Computed values

According to HSE06, FrCaI3 [P6_3/mmc] has a calculated minimum vertical gap between the valence and conduction bands of 4.35 eV.

At the r2SCAN level, BaSbO3 [C2/c] shows an atomic volume of 15.4 Å^3/atom.

At the r2SCAN level, Ca2IrH5 [P4/nmm] shows a mass per unit volume of 4.90 g/cc, an energy relative to the most stable decomposition products of -58 meV per atom and an atomisation energy per atom of 3.59 eV/atom. Experimentally, Ca2IrH5 (fluorite-type metal lattice, Fm-3m) has a density of 4.8 g/cm³.

At the PBE level, LiB3O5 [P21] shows an atomic volume of 7.5 Å^3/atom. Experimentally, LiB3O5 (Pna21) has a volume of 9.11 Å³/atom (198 K, diffraction).

At the r2SCAN level, scheelite-type yttrium orthovanadate [I4_1/a] shows a bulk modulus B of 155 GPa. Experiment gives YVO4 (I41/a) a bulk modulus of 138 GPa (powder, high-pressure XRD).

According to r2SCAN, tantalum borate [I-4] has a calculated energy band gap of 5.42 eV.

According to HSE06, Bi4SnTe7 [P-3m1] has a calculated energy band gap of 0.64 eV.

At the HSEsol level, BeGaBS4 [I-4] shows a calculated energy band gap of 3.65 eV.

At the r²SCAN+U+rVV10 level, WMoCl4 [Cm] shows a calculated energy band gap of 3.52 eV.

According to HSE06, CaRhF7 [Imma] has a calculated energy band gap of 2.17 eV.

At the r2SCAN level, VMo2B2 [P4/mbm] shows a formation energy per atom of -0.62 eV/atom.

At the r2SCAN level, Gd2Rh11H7 [P4/mmm] shows a bulk modulus B of 166 GPa.

At the r2SCAN level, lead(II) fluoride [P4/nmm] shows an atomic volume of 15.6 Å^3/atom. As measured, PbF2 (Fm-3m) has a volume of 17.46 Å³/atom (diffraction).

According to r2SCAN, HfNbF6 [Fm-3m] has a formation energy per atom of -3.38 eV/atom.

According to r2SCAN, alpha-ThSi2-type lanthanum digermanide has a formation energy per atom of -0.75 eV/atom.

According to r²SCAN+D4, Si3H3OBr7·H2O [P1] (treated as non-magnetic) has a formation energy per atom of -0.89 eV/atom.